α-LiAlO2 in R-3m by DFT-PBEsol => unit cell dimension a 2.805 Å, c 14.20 Å, calculated density 3.393 g/cm³, mean NN distance 1.963 Å, smallest first-neighbour distance of oxygen 1.917 Å, d<sub>max</sub> from O to its first coordination shell 2.103 Å [measured: a = 2.799, c = 14.18 Å (α), density = 3.41 g/cm³ (α)]
cristobalite-type BPO4 in I-4, +1.5% biaxial strain in the (110) plane by DFT-PBEsol => isotropic shear modulus μ (Hill approximation) 59.68 GPa, isotropic Young's modulus in the Voigt–Reuss–Hill (VRH) scheme 129.9 GPa, strain energy 2.337 meV/atom, mean in-plane normal stress in the tension-positive convention 2.492 GPa, Hill-averaged Poisson ratio 0.088
rock-salt MgS in Fm-3m, +1% biaxial strain in the (001) plane by PET-OMat-S (machine-learned potential) => strain energy 1.601 meV/atom, mean in-plane normal stress in the tension-positive convention 1.415 GPa
RbTlO<sub>2</sub> in R-3m, No. 166 by DFT-PBEsol => calculated density 8.047 g/cm³, mean NN distance 2.454 Å, unit cell dimension a 3.481 Å, c 18.99 Å, average nearest-neighbor distance at the 6-coordinate Rb site 2.824 Å [measured: a = 3.458, c = 19.14 Å (CsCl2I type)]
KNbO<sub>2</sub> in P6<sub>3</sub>/mmc, No. 194 by PBE0@PBE => computed band gap E<sub>g</sub> 2.6 eV
CsAu<sub>3</sub>S<sub>2</sub> in P-3m1, No. 164 by DFT-r2SCAN => mean atomic volume 30 Å³/atom [measured: volume = 28.11 Å³/atom (diffraction)]
Nb4CN2 in I4/mmm by DFT-r2SCAN => N(E) within ~0.2 eV of E<sub>F</sub> 0.455 states/eV per atom
ScY2GaN4 in R-3m by PET-OMat-S (machine-learned potential) => lowest ω<sub>opt</sub>(Γ) (< 0 if imaginary) 60.65 cm-1
cuprite (Cu<sub>2</sub>O), at 20 GPa by DFT-r2SCAN => mean atomic volume 11 Å³/atom [measured: Cu2O (Pn-3m) at ambient pressure: volume = 12.97 Å³/atom (diffraction)]
Si<sub>2</sub>GeSn in P-4m2, No. 115, -1% biaxial strain in the (001) plane by DFT-PBEsol => isotropic shear modulus μ (Hill approximation) 46.10 GPa, isotropic Young's modulus in the Voigt–Reuss–Hill (VRH) scheme 114.4 GPa, elastic constant C<sub>11</sub> 143.4 GPa, elastic constant C<sub>12</sub> 26.06 GPa, elastic constant C<sub>13</sub> 49.89 GPa, elastic constant C<sub>33</sub> 123.9 GPa
CdTe by RPBE => hole effective mass (harmonic mean over directions) 0.165 mₑ [measured: hole mass = 0.63 m_e]
MgZnSe<sub>2</sub> in P3m1, No. 156, -1.5% biaxial strain in the (0001) plane, other dimensions held by DFT-PBE => hole effective mass (harmonic mean over directions) 0.352 mₑ
PdIn in Pm-3m by DFT-PBE => N(E) within ~0.2 eV of E<sub>F</sub> 0.392 states/eV per atom, average Fermi velocity 9.521 10⁵ m/s, isotropically averaged Drude plasma energy 7.516 eV, direction-averaged ρλ 8.951 10⁻¹⁶ Ω m²
zincblende CdS in F-43m, No. 216 by GW (G0W0@PBE) => computed band gap E<sub>g</sub> 1.9 eV [measured: band gap = 2.42 eV (sphalerite, 298 K)]
cubic perovskite CsHgF<sub>3</sub> by DFT-PBEsol => electron band mass 0.31 mₑ
zincblende AlP, +0.8% uniaxial strain along [001] by r2SCAN+D4 => mean atomic volume 20 Å³/atom
2H-LiNbS2 in P63/mmc, -1.5% uniaxial strain along [0001], other dimensions held by DFT-PBEsol => strain energy 1.794 meV/atom, uniaxial stress (tension positive) -2.167 GPa
ScAlN2 in P4/mmm, +3.6% uniaxial strain along [110] by mBJ => hole effective mass (harmonic mean over directions) 0.398 mₑ
TaMo<sub>2</sub>B<sub>6</sub> in R-3m, No. 166 by DFT-PBE (remark: doubtful: the cell and its end members may not have kept one structure) => mixing energy relative to TaB<sub>2</sub> and MoB<sub>2</sub> in the P6/mmm structure -12.94 meV/atom
rocksalt NaF, -1% uniaxial strain along [110] by PET-OMat-S+D3(BJ) (machine-learned potential) => strain energy 0.305 meV/atom, uniaxial stress (tension positive) -0.786 GPa
rock-salt CaS in Fm-3m, -1.2% uniaxial strain along [001] by DFT-PBEsol => bulk modulus B 64 GPa [measured: CaS (Fm-3m): bulk modulus = 64 GPa (high-pressure equation of state)]
AgGaS<sub>2</sub> in I-42d, No. 122, on the lattice of AgInS2 by HSE06@PBE => computed min. direct gap 1.714 eV [measured: unstrained AgGaS2 (I-42d): band gap = 2.76 eV (298 K)]
B<sub>2</sub>NP in P3m1, No. 156, at 4.5 GPa by GFN1-xTB (tight binding) => mean atomic volume 9 Å³/atom
gamma′-TaCo<sub>3</sub>, +2% uniaxial strain along [001] by DFT (LDA) => N(E) within ~0.2 eV of E<sub>F</sub> 1.041 states/eV per atom, average Fermi velocity 2.523 10⁵ m/s
PdRh<sub>3</sub> in Pm-3m, No. 221 by PET-OMAD-S (machine-learned potential) => mean atomic volume 14 Å³/atom
PtGa in P213 by DFT-PBEsol => enthalpy of formation -0.7 eV/atom [measured: formation enthalpy = -114.6 kJ/mol (298 K, direct synthesis calorimetry)]
Ge<sub>2</sub>SiC in P-4m2, No. 115, -3% biaxial strain in the (001) plane by DFT-PBEsol => elastic constant C<sub>33</sub> 232.4 GPa, elastic constant C<sub>44</sub> 92.94 GPa, strain energy 20.30 meV/atom, mean in-plane normal stress in the tension-positive convention -6.797 GPa, Hill-averaged Poisson ratio 0.274, v<sub>L</sub> (polycrystal) 6.728 km/s
rocksalt ZrC in Fm-3m, No. 225, +2.25% biaxial strain in the (001) plane by BLYP => mean atomic volume 14 Å³/atom [measured: unstrained ZrC (Fm-3m): volume = 12.98 Å³/atom (298 K, diffraction)]
sulvanite Cu<sub>3</sub>NbSe<sub>4</sub> by DFT-PBE => electron band mass 1.09 mₑ
BeCd<sub>3</sub>Te<sub>4</sub> in P-43m, No. 215 by DFT-PBEsol => mean atomic volume 31 Å³/atom
TiMoN in I-4m2, No. 119 by DFT-PBE (remark: doubtful: it includes the strain energy of another functional's geometry) => enthalpy of formation -0.9 eV/atom
AlB2-type ZrB2 in P6/mmm by RPBE => N(E) within ~0.2 eV of E<sub>F</sub> 0.100 states/eV per atom, isotropically averaged Drude plasma energy 4.376 eV, in-plane Drude plasma frequency 4.428 eV, c-axis Drude plasma frequency 4.272 eV, direction-averaged ρλ 23.02 10⁻¹⁶ Ω m², ρλ figure of merit for basal-plane transport 22.56 10⁻¹⁶ Ω m²